Task: estimate the GW (G0W0 from r²SCAN) result for rhombohedral Cd$_{4}$NaP$_{3}$ (R-3m).
Answer: computed min. direct gap 0.68 eV, computed fundamental gap including spin–orbit effects 0.66 eV and computed E$_{g}$^dir (with SOC) 0.66 eV
In experiments on Cd4NaP3 (R-3m), the band gap is 1.0 eV (nanostructure, diffuse reflectance).

Q: What does G0W0 from r²SCAN give for monoclinic Na$_{2}$O$_{7}$Ti$_{3}$ (P2$_{1}$/m) (at the r²SCAN equilibrium geometry)?
A: The computed min. direct gap is 5.11 eV.
In experiments on it, the optical gap is 3.7 eV (pristine, undoped, UV-vis diffuse reflectance).

Task: estimate the GW (G0W0 from HSE06) result for tetragonal AlCuHg$_{2}$Se$_{4}$ (I-4).
Answer: computed min. direct gap 1.13 eV, computed fundamental gap including spin–orbit effects 1.08 eV and computed E$_{g}$^dir (with SOC) 1.08 eV

Task: estimate the GW (G0W0 from r²SCAN) result for enargite-type Cu$_{3}$PS$_{4}$.
Answer: computed min. direct gap 2.23 eV, quasiparticle weight at the valence band maximum 0.72, quasiparticle residue at the bottom of the conduction band 0.77, computed fundamental gap including spin–orbit effects 2.20 eV and computed E$_{g}$^dir (with SOC) 2.22 eV

Q: What does GW (G0W0 from r²SCAN) give for tetragonal AlCuHg$_{2}$S$_{4}$ (I-4)?
A: The computed min. direct gap is 1.20 eV, the computed fundamental gap including spin–orbit effects is 1.17 eV and the computed E$_{g}$^dir (with SOC) is 1.17 eV.

Q: What does GW (G0W0 from r²SCAN) give for rhombohedral AlInO$_{6}$Zn$_{3}$ (R3m)?
A: The computed min. direct gap is 3.83 eV, the computed fundamental gap including spin–orbit effects is 3.82 eV and the computed E$_{g}$^dir (with SOC) is 3.82 eV.

Task: estimate the G0W0 from PBE result for triclinic O$_{11}$Pb$_{2}$Se$_{2}$V$_{2}$ (P-1) (at the r²SCAN equilibrium geometry).
Answer: computed min. direct gap 4.11 eV

Q: What does hybrid DFT (HSE06) give for orthorhombic Cl$_{2}$I$_{2}$NiTl$_{2}$ (Fmmm)?
A: The computed min. direct gap is 1.67 eV and the computed fundamental gap including spin–orbit effects is 1.51 eV.

Task: estimate the GW (G0W0 from r²SCAN) result for Cu2CdGeSe2S2 (C2).
Answer: computed min. direct gap 1.12 eV, computed fundamental gap including spin–orbit effects 1.11 eV and computed E$_{g}$^dir (with SOC) 1.11 eV

Q: What does r²SCAN+rVV10 give for Cs2Hg2NpSe5 (P2/c)?
A: The computed min. direct gap is 1.01 eV and the computed fundamental gap including spin–orbit effects is 0.91 eV.

Q: What does hybrid DFT (HSE06) give for Na3Pu2SbSe6 (C2/m)?
A: The computed min. direct gap is 2.43 eV.

Task: estimate the hybrid DFT (HSE06) result for Rb3BiF7 (Cm).
Answer: computed min. direct gap 1.50 eV and computed fundamental gap including spin–orbit effects 1.41 eV